calcium ferrite-type strontium indate by hybrid DFT (HSE06) → computed band gap 3.51 eV; vs expt.: band gap 3.8 eV (orthorhombic, powder, UV-vis diffuse reflectance)